Calculated properties

GaGe₂ScTe₅ (space group P3m1)
functional: rev-vdW-DF2
heat of formation: -0.4 eV atom⁻¹

Al₇MgSr₂ (space group P4̄m2)
functional: MACE-MPA-0 (machine-learned potential)
heat of formation: -0.2 eV atom⁻¹

Cd5Zn3S7Te (space group Cm)
functional: PET-OMat-S (machine-learned potential)
heat of formation: -0.6 eV atom⁻¹

Ga₃Zr₂ (space group Cmcm)
functional: PET-MAD-S 1.6 (machine-learned potential)
heat of formation: -0.6 eV atom⁻¹

orthorhombic Bi2Se3 (space group Pnma), +0.75% uniaxial strain along [010]
functional: r2SCAN0
calculated VBM–CBM gap: 2.3 eV
expt.: unstrained Bi2Se3 (quintuple-layer structure, R-3m): band gap = 0.3 eV (ARPES)

BaFeO₈S₂ (space group P3̄m1), +1.5% uniaxial strain parallel to [0001]
functional: DFT-HSE06
lattice parameter a: 5.201 Å
unit-cell edge length c: 7.555 Å
theoretical density: 3.615 g/cm3
avg. NN distance r_NN: 1.643 Å
shortest center-to-vertex distance in the Ba coordination polyhedron: 2.891 Å
first-shell Ba bond distance (max.): 3.039 Å

LaInS3 (space group Cmc21)
functional: rev-vdW-DF2
heat of formation: -1.4 eV atom⁻¹

Al₆AuCuLa₆Si₄ (space group P6̄2m)
functional: optPBE-vdW
near-Fermi-level density of states (DOS, window half-width ≈ 0.4 eV): 0.476 states/eV per atom

ordered MnAl₀.₅Ga₀.₅ (space group P4/mmm)
functional: SevenNet-l3i5 (machine-learned potential)
elastic stiffness constant C44: 62.25 GPa
Hill-averaged Poisson ratio: 0.305
speed of sound (longitudinal, polycrystalline): 5.515 km s⁻¹
v_t (polycrystal): 2.924 km s⁻¹
θ_D from the mean sound velocity: 410.1 K

GaLa₂NiO₆ (space group C2/m), (001)-layered antiferromagnetic order
functional: DFT-PBEsol
maximum site-projected spin moment: 0.682 Bohr magnetons
energy with respect to the ferromagnetically initialized state: 10.17 meV per Ni atom

Co₂Ta (space group Fd3̄m)
functional: DFT (LDA)
remark: doubtful
lowest ω_opt(Γ) (< 0 if imaginary): -80.22 cm-1

Bi₂SbZr₃ (space group Cmcm), -1.5% uniaxial strain parallel to [010]
functional: PET-MAD-S 1.6 (machine-learned potential)
strain energy: 2.116 meV/atom
axial stress under uniaxial loading (tensile positive): -1.841 GPa

Co₂Ru₃ (space group I4/mmm), -1.2% uniaxial strain parallel to [001]
functional: DFT (LDA)
remark: doubtful
net magnetic moment μ: 0.4 Bohr magnetons per atom

Ag₃Li₄Rh (space group R3̄m)
functional: vdW-DF-C09
near-Fermi-level density of states (DOS, window half-width ≈ 0.2 eV): 0.288 states/eV per atom

GeCl3 (space group R-3), at 4 GPa
functional: HSE06+D3
calculated VBM–CBM gap: 5.0 eV

Li2AgTaSeS3 (space group Cc)
functional: DFT-r2SCAN
remark: doubtful: it includes the strain energy of another functional's geometry
ΔE relative to the Cm ordered structure (100% unlike pairs): 166.2 meV/atom

NbSTe (space group F-43m)
functional: DFT-r2SCAN
calculated VBM–CBM gap: 0.0 eV

GaPt₃Y₄ (space group Pmm2)
functional: HISS+SOC
volume per atom: 22 Å3/atom

Mn2PdNi6 (space group C2/m)
functional: DFT-r2SCAN
net magnetic moment μ: 1.3 Bohr magnetons per atom

Cd2HgS3 (space group P3m1)
functional: Stillinger-Weber (force field)
G_H: 35.15 GPa
E_VRH: 89.02 GPa
elastic stiffness constant C11: 113.6 GPa
elastic stiffness constant C12: 39.59 GPa
elastic stiffness constant C13: 36.76 GPa
elastic stiffness constant C33: 117.9 GPa

Br₄Cl₂KLiTe (space group C2)
functional: DFT-PBEsol
G_H: 5.04 GPa
E_VRH: 13.35 GPa
Hill-averaged Poisson ratio: 0.324
speed of sound (longitudinal, polycrystalline): 2.424 km s⁻¹
v_t (polycrystal): 1.238 km s⁻¹

CoFe₄Rh (space group F4̄3m)
functional: DFT-HSE06
remark: without LO-TO splitting
highest phonon wavenumber at q = 0 (without LO–TO splitting): 463 cm-1

L12 trinickel aluminide
functional: AM05
net magnetic moment μ: 0.2 Bohr magnetons per atom
expt.: saturation moment per atom = 0.0575 μB (L12)

PRu₂SiSr (space group I4mm)
functional: DFT-HSE06
remark: doubtful: it includes the strain energy of another functional's geometry
heat of formation: -0.9 eV atom⁻¹

Co₄NbSi₄V₃ (space group Pm)
functional: PET-OMat-S (machine-learned potential)
G_H: 110.2 GPa
E_VRH: 280.3 GPa
Hill-averaged Poisson ratio: 0.272
speed of sound (longitudinal, polycrystalline): 7.298 km s⁻¹
v_t (polycrystal): 4.084 km s⁻¹
θ_D from the mean sound velocity: 584.1 K

HfO₈TiZr₂ (space group C222), (010) plane strained biaxially by -3%
functional: evGW@r2SCAN
calculated direct band gap: 6.392 eV

PtCu3 (space group Pm-3m), -3% uniaxial strain along [110]
functional: LDA (VWN)
near-Fermi-level density of states (DOS, window half-width ≈ 0.2 eV): 0.463 states/eV per atom

MgPd₅Sn (space group P4/mmm)
functional: DFT (LDA)
near-Fermi-level density of states (DOS, window half-width ≈ 0.2 eV): 0.621 states/eV per atom

HLaO₂ (space group P2₁/m)
functional: DFT-HSE06
calculated VBM–CBM gap: 5.5 eV

BaPbTa2Se6 (space group P4/mmm)
functional: WC
remark: doubtful: it includes the strain energy of another functional's geometry
heat of formation: -0.7 eV atom⁻¹

MoReS₂Te₂ (space group Cm)
functional: HSE03
calculated VBM–CBM gap: 0.0 eV

Pb3CdSe2Te2 (space group R-3m), +0.75% biaxial strain in the (11-20) plane
functional: PET-MAD-S 1.6 (machine-learned potential)
volume per atom: 31 Å3/atom